Computed values

compound; symmetry; system; functional; remark; result; experimental value
Co3AlO6; R3; (0001) surface, no spin; r2SCAN; may be polar; surface formation energy 2.3 J/m^2; -
rhombohedral LaOF; R-3m; -; r2SCAN+rVV10; -; "volumetric mass density 6.10 g/cm3; energy relative to competing phases -54 meV/atom; E_coh per atom 6.86 eV atom⁻¹"; LaOF (phase not stated): density 6.02 g/cm³
Si: the Si(001) surface with 1 Al and 3 N added, structure 7800b9; -; -; PBEsol; -; energy relative to the starting structure -2.71 eV; -
Cd2(SO3)(SO4); Pm; -; G0W0 from r2SCAN (with r2SCAN's spin-orbit coupling added); -; "calculated G0W0+SOC direct band gap 6.05 eV; calculated G0W0+SOC direct–fundamental gap difference 0.40 eV"; -
Cl3Rb5Te; Cmcm; -; r2SCAN+rVV10; -; E_f -1.9 eV atom⁻¹; -
IrCu8; I4/mmm; -; r2SCAN; -; cell volume per atom 12 A^3/atom; -
Au2Zr(110) surface; I4/mmm; -; r2SCAN; -; workfunction 4.4 eV; -
Pd(IO3)2; P-1; -; HSE06; -; calculated E_gap 2.8 eV; -
KTaN2; I-42d; -; r2SCAN+rVV10; -; magnetic moment 0.0 μ_B/atom; -
Sr2AlH4I3; P21; -; r2SCAN+rVV10; -; magnetic moment 0.0 μ_B/atom; -
CuMgNi2Y3; Pmmn; -; r2SCAN; -; "volumetric mass density 5.32 g/cm3; energy relative to competing phases 70 meV/atom; E_coh per atom 4.13 eV atom⁻¹; N(E_F) 0.71 per eV per atom"; -
As4BaO6Te(0001) surface; P6/mmm; -; r2SCAN+rVV10; -; "E_vac − E_VBM (semilocal DFT) 5.06 eV; electron affinity (semilocal DFT) 4.06 eV"; -
AuLaO2; R-3m; -; r2SCAN+rVV10; -; E_f -2.4 eV atom⁻¹; -
KRhP; P4/nmm; -; vdW-DF3-opt2; -; calculated E_gap 0.0 eV; -
thallium tetrafluoroaluminate (TlAlF4); I4/mcm; -; r2SCAN; -; cell volume per atom 14 A^3/atom; volume 14.11 Å³/atom (diffraction)
Cl6InLiTl2; I4/m; -; r2SCAN+rVV10; -; "dimensionless Fröhlich parameter α (electrons) 4.74; binding energy of the large electron polaron 116.6 meV; ε_static (polaron model input) 18.4; ⟨ħω_LO⟩ 23 meV"; -